Crystal, Symmetry, Case, Theory, Volume [Å³ per atom], lab value
PuMg2Si2, I4/mmm, -, GGA-PBE, 20.3, -
trigonal Rb4Cu2Sb3Te8, P-3m1, -, r²SCAN, 34.7, -
cubic ErMg3, Fm-3m, -, GGA-PBE, 24.2, -
tetragonal MoPtAl6, P4/nmm, -, r²SCAN, 20.0, -
ilmenite-type LiNbO3, R-3, -, GGA-PBE, 11.5, volume = 11.26 Å³/atom (diffraction)
HfCuAl, Cmcm, -, r²SCAN, 15.8, -
rhombohedral Eu3(PO4)2, R-3m, -, GGA-PBE, 13.2, -
hexagonal Sr3SbTe2, P6_3/mcm, without spin polarization, GGA-PBE, 38.4, -
orthorhombic BaRh5Ge2Sb, Cmcm, -, r²SCAN, 18.8, -
AsO2, C2/c, -, r²SCANh, 10.3, AsO2 (Pnma): volume = 13.63 Å³/atom (diffraction)
monoclinic Be2Al2S5, C2/c, -, r²SCAN+rVV10, 16.2, -
monoclinic Na2Cr2O7, C2, -, GGA-PBE, 25.6, Na2Cr2O7 (P-1): volume = 14.97 Å³/atom (diffraction)
Y2ZrAs2, P4/mbm, -, GGA-PBE, 22.5, -
monoclinic TlFe4Te5, C2/m, -, r²SCAN, 31.8, -
orthorhombic La4Cu3MoO12, Pmmn, -, r²SCAN, 14.9, "La4Cu3MoO12 (Pm): volume = 14.90 Å³/atom (153 K, diffraction)"
rhombohedral MgNi4Al3, R-3m, -, r²SCAN, 12.1, -